TiSe [P-6m2], on the lattice of TiS by PW91 → DOS near EF (about ±0.2 eV) 0.179 states/eV per atom, ⟨vF⟩ 2.641 10⁵ m/s
Sr1 Zn5 [P6/mmm], at the lattice parameters of LaZn5 by LDA → DOS near EF (about ±0.2 eV) 0.375 states/eV per atom
InAlP2 [R-3m], on the lattice of InGaP2 by WC → DOS near EF (about ±0.2 eV) 0.485 states/eV per atom, ⟨vF⟩ 5.721 10⁵ m/s
Nb (columbium) by r²SCAN → DOS near EF (about ±0.2 eV) 1.479 states/eV per atom, ⟨vF⟩ 5.764 10⁵ m/s
Mo2 Nb1 Ti1 [P2/m] by GGA-PBE → DOS near EF (about ±0.2 eV) 1.191 states/eV per atom, ⟨vF⟩ 3.756 10⁵ m/s
Be2B (diberyllium boride) [Fm-3m], at the lattice parameters of Be2C by GGA-PBE → DOS near EF (about ±0.2 eV) 0.223 states/eV per atom, ⟨vF⟩ 10.12 10⁵ m/s
ScSe (scandium monoselenide) [P63/mmc], at the lattice parameters of ScTe by r²SCAN → DOS near EF (about ±0.2 eV) 0.767 states/eV per atom, ⟨vF⟩ 3.135 10⁵ m/s, Voigt–Reuss–Hill shear modulus 24.22 GPa, E_VRH 56.12 GPa, c11 52.23 GPa, c12 -0.86 GPa
perovskite Ti3AlC by GGA-PBEsol → DOS near EF (about ±0.2 eV) 0.586 states/eV per atom, Voigt–Reuss–Hill shear modulus 107.9 GPa, E_VRH 265.2 GPa, c11 346.0 GPa, c12 71.12 GPa, c44 91.76 GPa; vs observed: shear modulus = 83.4 GPa (powder), Young's modulus = 208.9 GPa (powder)